DFT results

GW (G0W0 from LDA) gives sodium iodide (NaI) in Fm-3m ((001) plane strained biaxially by +1.2%) a calculated Eg^dir of 5.616 eV. Measurements on unstrained NaI (Fm-3m) find a band gap of 5.9 eV (300 K, Tl-activated scintillator).
rev-vdW-DF2 gives ordered Sn0.125Ge0.875Se in Cm (+1% [100] uniaxial strain) a d_max from Sn to its first coordination shell of 2.813 angstrom and an average Poisson strain of -0.281 %.
DFT-PBE predicts that CrNi3Tl2Se4 in P-4m2 (-0.5% [001] uniaxial strain) has a total magnetic moment per atom of 0.23 μB/atom.
DFT-PBEsol gives hcp iridium a V/N of 14.2 Å³ per atom. In experiments on Ir (Fm-3m), the volume is 14.15 Å³/atom (diffraction).
GFN1-xTB (tight binding) predicts that In3P2As in Cc (uniaxial [001] strain of +1%, laterally clamped) has a strain energy Es of 0.795 meV atom⁻¹ and a uniaxial stress (tension positive) of 0.943 GPa.
DFT-PBE predicts that HfNb3Si4 in Pmmn has an electronic density of states near the Fermi level (within about 0.4 eV) of 0.485 states/eV per atom.
DFT-PBE gives ordered In0.5Ga0.5As in P3m1 ((0001) plane strained biaxially by -0.5%) (remark: without LO-TO splitting) a highest phonon wavenumber at q = 0 (without LO–TO splitting) of 234 cm-1.
DFT-r2SCAN gives SnGeSb2TeSe4 in Cm a V/N of 29.0 Å³ per atom.
PBE+D3(BJ) gives AgO4I in I-42m (+2.4% biaxial strain parallel to (001), zero out-of-plane strain) (remark: doubtful) an average nearest-neighbor distance ⟨dNN⟩ of 1.951 angstrom, a shortest O–neighbor distance in the first coordination shell of 1.843 angstrom and a d_max from O to its first coordination shell of 1.843 angstrom.
CHGNet 0.3.0+D3(BJ) (machine-learned potential) predicts that Ba3In2O6 in I4/mmm (-0.8% biaxial strain in the (100) plane) has a V/N of 17.6 Å³ per atom. As measured, unstrained Ba3In2O6 (I4/mmm) has a volume of 17.29 Å³/atom (diffraction).
DFT-PBEsol gives A7 antimony (-2.25% biaxial strain parallel to (10-10), zero out-of-plane strain) an average in-plane stress (σxx + σyy)/2 (tensile > 0) of -2.716 GPa.
SevenNet-0 (machine-learned potential) gives TiAlO3 in R32 a V/N of 9.7 Å³ per atom.
DFT (LDA) gives ZrSnCl8 in P2 (remark: doubtful: it includes the strain energy of another functional's geometry) an E_form of -1.56 eV/atom.
DFT-r2SCAN predicts that ordered Sc0.5In0.5N in R-3m has a calculated Eg^dir of 2.985 eV.
optB86b-vdW gives a sheet of HfMoS4 an electronic density of states near the Fermi level (within about 0.2 eV) of 0.619 states/eV per atom.
DFT-PBEsol gives TiMoCo6 in P-6m2 an electronic density of states near the Fermi level (within about 0.2 eV) of 0.926 states/eV per atom.
PBE+D3(BJ) gives trigonal tellurium in P3121 ((0001) plane strained biaxially by +0.75%) a V/N of 32.4 Å³ per atom. Experimentally, unstrained Te (P3121) has a volume of 34.00 Å³/atom (diffraction).
DFT-r2SCAN predicts that ordered Sr0.5Ba0.5ZrO3 in P4/mmm (at the lattice parameters of SrPbZr2O6) has a calculated Eg^dir of 4.110 eV.
DFT-PBEsol gives CdBe4S3Se2 in R3m an E_form of -0.83 eV/atom.
AM05 gives HfZrNbN3 in P3m1 (remark: doubtful: it includes the strain energy of another functional's geometry) an E_form of -1.80 eV/atom.
PET-OMat-S (machine-learned potential) gives HfNbN2 in P-6m2 a lowest zone-center optical phonon frequency (negative if imaginary) of 139.4 cm-1.
DFT-PBEsol gives YSc4N5 in I4/m a C44 of 153.2 GPa, a Poisson's ratio from the Hill-averaged bulk and shear moduli of 0.197, a longitudinal wave velocity of the polycrystalline aggregate of 9.212 km s⁻¹, a polycrystalline transverse sound velocity of 5.659 km s⁻¹ and a θD from elastic constants of 815.9 K.
PET-MAD-S 1.6+D3(BJ) (machine-learned potential) predicts that indium monotelluride (InTe) in P-6m2 has a C44 of 9.83 GPa and a Poisson's ratio from the Hill-averaged bulk and shear moduli of 0.267.
LAK predicts that TaWC2 in Pmm2 has an electronic density of states near the Fermi level (within about 0.2 eV) of 0.624 states/eV per atom and a mean carrier speed at the Fermi energy of 3.565 10⁵ m/s.